Calculated properties

tetragonal BiPtI in No. 129 was studied in r2SCAN+D4, where its volume equals 28.6 Å³ per atom.
monoclinic Cs2AuNbS4 in No. 11 was studied in the Bethe-Salpeter equation (on r2SCAN's bands), where its S1 exciton binding energy (BSE) equals 0.859 eV, its splitting between the lowest singlet and the lowest bright exciton equals 200 meV, its total oscillator strength f_tot of the first bright exciton equals 0.40 per nm³, its lowest bright exciton oscillator strength for optimally polarised light equals 1.2 per nm³ and its E(S1) − E(T1) equals 132.3 meV.
triclinic TaNbO3Cl4 in No. 1 was studied in r2SCAN+D4 (remark: without LO-TO splitting), where its top zone-centre optical mode equals 811 cm^-1.
CsRu2Sb2 in I4/mmm was studied in r2SCAN, where its width of the hyperbolic energy window equals 0.05 eV, its chroma equals 9, its perceptual lightness L* equals 74, its a* value equals -6, its color coordinate b* equals 7 and its lowest principal plasma energy equals 1.03 eV.
Within an optimally tuned hybrid (PBE-based, with a spin-orbit correction), monoclinic Cd2P3Cl in No. 15 is found to have a calculated lowest direct band gap minus fundamental band gap from the optimally tuned hybrid of 0.41 eV.
Within r2SCAN, rhombohedral La2CI in No. 166 is found to have a max. atomic moment of 0.02 μB, a spontaneous magnetization of 0.02 T and an abs(P(EF)) of 8 %.
rhombohedral Sn2O3 in No. 148 was studied in r2SCAN, where its magnetic moment per atom equals 0.00 μB/atom.
trigonal KRhTe2 in No. 164 was studied in r2SCAN+rVV10, where its magnetic moment per atom equals 0.00 μB/atom.
Within r2SCAN+rVV10, AlB5P6O24 in P-4 (remark: without LO-TO splitting) is found to have a top zone-centre optical mode of 1272 cm^-1.
Within HSE06, tetragonal HgIn2Se4 in No. 121 is found to have a calculated minimum direct energy gap of 1.37 eV. In experiments on HgIn2Se4 (I-4), the band gap is 1.45 eV.
tetragonal BaCu2 in No. 141 was studied in r2SCAN, where its D_calc equals 5.99 g/cc, its energy relative to the most stable decomposition products equals 44 meV per atom, its cohesive energy of the solid equals 3.26 eV per atom and its DOS at EF equals 0.46 per eV per atom.
Within PBEsol, hexagonal Ba2AlGeSi2 in No. 187 is found to have a volume of 26.0 Å³ per atom.